Computed values

Ba3BrCl5 (Amm2, No. 38) was studied in r2SCAN+D3(BJ)-ATM, where its V/N equals 30.1 Å³ per atom.
Within HSE06, Mg2Zn2SnWO8 (C2/m) is found to have a V/N of 11.4 Å³ per atom.
ordered Cd0.2Zn0.8S0.6Te0.4 (Imm2, No. 44) was studied in PET-OMat-S+D3(BJ) (machine-learned potential), where its V/N equals 23.9 Å³ per atom.
Within GFN1-xTB (tight binding), InAl4NAs4 (R3m, No. 160) is found to have a V/N of 20.2 Å³ per atom.
CsRbLi2Br3Cl (Amm2) was studied in PET-OMat-S (machine-learned potential), where its V/N equals 33.1 Å³ per atom.
CaMgTl2Br6 (R-3, No. 148) was studied in PBEsol, where its V/N equals 31.1 Å³ per atom.
Mg2B (R-3m) was studied in PET-OMAD-S (machine-learned potential), where its V/N equals 15.7 Å³ per atom.
Within LAK, MgLuNO (P4/mmm, No. 123) is found to have a V/N of 12.2 Å³ per atom.
ordered Ta0.5Nb0.5W (Immm, No. 71) was studied in PBEsol, where its V/N equals 16.5 Å³ per atom.
PdIn (R-3m) was studied in LDA, where its V/N equals 16.5 Å³ per atom.
RbKCaH4 (I4mm, No. 107) was studied in r²SCAN, where its V/N equals 20.4 Å³ per atom.
Within PBEsol, AgRhS2 (R3m) is found to have a V/N of 17.6 Å³ per atom.
GaIBr (C2/m, No. 12) was studied in PET-OMat-S+D3(BJ) (machine-learned potential), where its V/N equals 37.4 Å³ per atom.
ordered CuIn0.5Ga0.5Te2 (I-42m, No. 121) (biaxially strained by +0.5% in the (001) plane) was studied in HSE06, where its V/N equals 29.2 Å³ per atom.
SrLaS2F (P4/nmm, No. 129) was studied in r²SCAN, where its V/N equals 24.3 Å³ per atom.
Zr2TiVN4 (P3m1, No. 156) was studied in HSE06, where its V/N equals 10.4 Å³ per atom.
CuGeNS (P63mc, No. 186) was studied in BEEF-vdW, where its V/N equals 21.7 Å³ per atom.
Within HSE06, Pb3HgSeTe3 (Amm2) is found to have a V/N of 33.7 Å³ per atom.
Within PBEsol, B2NP (P-4m2, No. 115) is found to have a V/N of 8.5 Å³ per atom.
Within PBEsol, Ti3Ir (Cmcm, No. 63) is found to have a V/N of 15.2 Å³ per atom. In the lab, Ti3Ir (Pm-3n) shows a volume of 15.71 Å³/atom (diffraction).
ordered Ba0.25Sr0.5Ca0.25Se0.5S0.5 (P2/m, No. 10) was studied in AM05, where its V/N equals 29.1 Å³ per atom.
Within PBE0+SOC, Ca4N2HI (R-3m) is found to have a V/N of 19.4 Å³ per atom.
Within BLYP, Ba2GeTe2F2 (P-4m2, No. 115) is found to have a V/N of 31.7 Å³ per atom.
Within HSE06, Bi2Se3 (P21/m, No. 11) is found to have a V/N of 32.5 Å³ per atom. When Bi2Se3 (R-3m) is measured, the volume is 28.38 Å³/atom (diffraction).
Within HSE06, MnCoAl (P4/nmm, No. 129) (remark: doubtful) is found to have a V/N of 14.3 Å³ per atom.
Within r²SCAN, Li4SrSb2 (R-3m) is found to have a V/N of 23.3 Å³ per atom.
LiHg2TlSe2O2 (C2, No. 5) was studied in r²SCAN, where its V/N equals 20.8 Å³ per atom.
Zn3Be3Se5Te (P3m1, No. 156) was studied in PBEsol, where its V/N equals 20.4 Å³ per atom.
In2GaAl3N6 (P3m1) was studied in SOGGA, where its V/N equals 12.1 Å³ per atom.
Pb3ZnSeTe3 (Amm2) was studied in LDA, where its V/N equals 30.0 Å³ per atom.
MoCo2 (Fd-3m, No. 227) was studied in EAM (force field), where its V/N equals 13.0 Å³ per atom.
Within PBEsol, TaAl2 (P4/mmm, No. 123) is found to have a V/N of 20.8 Å³ per atom.